First-principles data

| formula | space group | theory | V/N [Å3/atom] | measured |
|---|---|---|---|---|
| hexagonal Zr6FeGa2 | P-62m, No. 189 | r²SCAN | 20 | - |
| hexagonal V5Si3N | P6_3/mcm, No. 193 | r²SCAN | 12 | - |
| trigonal Rb2Al2As2O7 | P-3m1, No. 164 | r²SCAN | 17 | - |
| monoclinic CaCu3O(PO4)3 | P2_1/m, No. 11 | r²SCAN | 11 | - |
| orthorhombic CaYAuSe3 | Cmcm, No. 63 | r²SCAN | 24 | - |
| orthorhombic ScCoGa2 | Cmcm, No. 63 | r²SCAN | 15 | - |
| monoclinic Ni7Sb3 | C2/m, No. 12 | r²SCAN | 13 | - |
| monoclinic Sr2EuTeO6 | P2_1/c, No. 14 | r²SCAN | 15 | - |
| TlHg2UI6 | R-3 | r²SCAN+U | 45 | - |
| baddeleyite-type NbON | P2_1/c, No. 14 | r²SCAN | 11 | volume = 10.65 Å³/atom (diffraction) |
| C7H7I2N | Pbcn | r²SCAN+rVV10 | 13 | - |
| monoclinic Sr2AgZnN | P2_1/m, No. 11 | r²SCAN | 24 | - |
| tetragonal CaIrSn5 | P4/mmm, No. 123 | r²SCAN | 24 | - |
| EuI3 | Cmcm | r²SCAN+rVV10 | 38 | - |
| Ca2Pt6GeP | Pmmn | r²SCAN | 19 | - |
| CsKCuAs | P21/m | r²SCAN+rVV10 | 30 | - |
| orthorhombic LaPt2Ga | Pnma, No. 62 | r²SCAN | 21 | - |
| orthorhombic CrPd3Cu2 | Cmmm, No. 65 | r²SCAN | 14 | - |
| orthorhombic La3NiPt3 | Imm2, No. 44 | r²SCAN | 24 | - |
| monoclinic AlSb3Se6 | P2_1/m, No. 11 | r²SCAN+rVV10 | 28 | - |
| Li3Ca2USe6 | C2/m | r²SCAN | 24 | - |
| rhombohedral CH6F6N3P | R-3m, No. 166 | r²SCAN+rVV10 | 9 | volume = 9.95 Å³/atom (diffraction) |
| CaScAlSiO6 | P21/c | r²SCAN | 12 | - |
| orthorhombic CrIr | Pmma, No. 51 | r²SCAN | 13 | - |